BiBr₂Cl (#63) by HSE06+D3 → calculated minimum direct band gap 3.22 eV, crystal density 6.15 g/cm3, formation energy with respect to competing phases 11 meV per atom
defect chalcopyrite HgAl2Se4 (I-4) by HSE06 → calculated minimum direct band gap 2.41 eV, calculated band gap with SOC 2.27 eV
3R β-CuSCN (R3m) by HSE06 → calculated minimum direct band gap 3.79 eV [measured: CuSCN (rhombohedral beta-CuSCN, R3m): smallest direct gap 3.84 eV (film, UV-vis absorption)]
SrSnF4 (P4/nmm) by HSE06 → calculated minimum direct band gap 4.64 eV
SnPbK₂Sb₂ (#156) by HSE06 → calculated minimum direct band gap 0.68 eV
HfAgRbTe₃ (#63) by HSE06 → calculated minimum direct band gap 0.37 eV
BeLiKF₄ (#173) by r²SCAN+rVV10 → calculated minimum direct band gap 7.79 eV
PbCs₂GeBr₆ (#11) by r2SCAN → calculated minimum direct band gap 3.69 eV
InTeCl (C2/m) by HSE06 → calculated minimum direct band gap 1.98 eV
BaN₆ (#97) by HSE06 → calculated minimum direct band gap 5.31 eV
Na₃NO₄ (#8) by HSE06 → calculated minimum direct band gap 5.95 eV
HgSrAs₂O₇ (#2) by HSE06 → calculated minimum direct band gap 3.26 eV, calculated band gap with SOC 3.15 eV
ErOAt (P4/nmm) by r²SCAN+rVV10 (remark: 4f levels left out) → calculated minimum direct band gap 3.42 eV
Cu₃KS₂ (#12) by HSE06 → calculated minimum direct band gap 1.62 eV [measured: band gap 1.46 eV (powder, UV-vis absorption)]
VSbO₄ (#52) by HSE06 → calculated minimum direct band gap 2.51 eV
BiCl (#12) by HSE06 → calculated minimum direct band gap 1.10 eV